Simulation summary

CaF2-type NiSi2, (111) surface plane, slab thickness = 12.6 Å / DFT (PBE) / workfunction: 4.6 eV [measured: NiSi2 (Fm-3m): work function 5.03 eV]
Sr2AsH (space group P4/mmm) / DFT (PBEsol) / a: 5.024 Å / lattice parameter c: 4.036 Å
Ga3AsSb2 (space group P3m1), neutral Sb vacancy (site 1 of 2), 24-atom cell / LAK (remark: doubtful) / DOS within ~0.4 eV of EF: 0.142 states/eV per atom
HfZrNi2Sn2 (space group R3m), (11-20) surface plane, slab thickness = 4.2 Å / DFT-LDA / electron affinity (EA): 4.1 eV
Na5Li3O4 (space group P-43m) / LDA (VWN) (remark: doubtful: it includes the strain energy of another functional's geometry) / Li2O–Na2O mixing energy (Fm-3m endmembers as reference): 118.4 meV/atom
Ru2GeSi (space group P21) / PET-OMat-S (machine-learned potential) (remark: without LO-TO splitting) / ω_max(Γ): 409 cm-1
RbAuO (space group I4/mmm) / DFT (PBEsol) / a: 9.872 Å / lattice parameter c: 5.801 Å
Zr2CSn MAX phase, (11-20) surface plane, slab thickness = 8.4 Å / r2SCAN meta-GGA / workfunction: 3.5 eV
EuO (space group Fm-3m), (110) surface, 3.5 Å film / DFT (PBEsol) / mean nearest-neighbor separation: 2.224 Å / z_max − z_min of the slab's atomic positions: 1.794 Å / minimum interatomic distance: 2.224 Å
cubic WO3 / DFT-LDA / calculated VBM–CBM gap: 0.3 eV [measured: WO3 (P21/c): band gap 2.7 eV (indirect)]
PbSiO3 (space group Pm-3m) / PBE+D3 / ΔHf: -2.0 eV/atom [measured: PbSiO3 (alamosite, P2/c): formation enthalpy -273.83 kcal/mol]
SrSe (space group Fm-3m), neutral missing strontium atom, 32-atom simulation cell / r2SCAN meta-GGA (remark: doubtful: the moment doesn't fit the electron count, so bands are partly filled on this k-mesh) / net magnetic moment of the simulation cell (spin only): 1.778 μ_B / maximum local spin moment: 0.128 μ_B
C15 ZrMo2 (space group Fd-3m), neutral missing molybdenum atom, 24-atom simulation cell, Mo-rich chemical potentials / r2SCAN+rVV10 (remark: doubtful: it includes the strain energy of another functional's geometry) / formation enthalpy: 3.8 eV
AlIn5As6 (space group Cm), (010) surface plane, slab thickness = 12.8 Å / DFT (PBEsol) / surface energy σ: 0.5 J m⁻²
ScCoSn (space group Fmmm) / DFT (PBEsol) / DOS within ~0.4 eV of EF: 0.970 states/eV per atom / maximum local spin moment: 0.001 μ_B
fcc Au, substitutional zinc atom, 1 in every 27 substituted / SevenNet-l3i5 (machine-learned potential) / substitution energy E_sub: -0.7 eV
InAlPSb (space group R3m), neutral missing phosphorus atom, 28-atom simulation cell / HSE06 hybrid DFT (remark: doubtful: the step to a band edge, which was taken from another method's bands, may not hold here) / calculated largest energy gap near the Fermi level: 0.358 eV / calculated ε(lowest unoccupied) − ε(highest occupied): 0.000 eV
AcH2 (space group Fm-3m), (111) surface, 16.9 Å film / DFT (PBEsol) / workfunction: 2.4 eV
ZrS (space group P63/mmc), (10-10) surface plane, slab thickness = 5.8 Å / r2SCAN meta-GGA / surface energy σ: 1.0 J m⁻²
SnGe3TeSe3 (space group Pm), neutral germanium on the tellurium site, 32-atom simulation cell / HSE06@PBE / calculated largest energy gap near the Fermi level: 0.388 eV / calculated ε(lowest unoccupied) − ε(highest occupied): 0.099 eV
diamond (C), (111) surface plane, hydrogen-terminated film, 4.1 Å thick / PBE+D2 / ionisation energy: 4.1 eV
YPtBi (space group F-43m) / B3LYP / calculated largest energy gap near the Fermi level: 0.488 eV / calculated ε(lowest unoccupied) − ε(highest occupied): 0.488 eV
Li4SiGeO6 (space group Cm), (010) surface plane, slab thickness = 9.5 Å / WC / ionisation energy: 5.9 eV
rock-salt PbSe (space group Fm-3m) / PET-MAD-S 1.6 (machine-learned potential) / cell volume per atom: 30 Å³/atom [measured: volume 28.67 Å³/atom (298 K, diffraction)]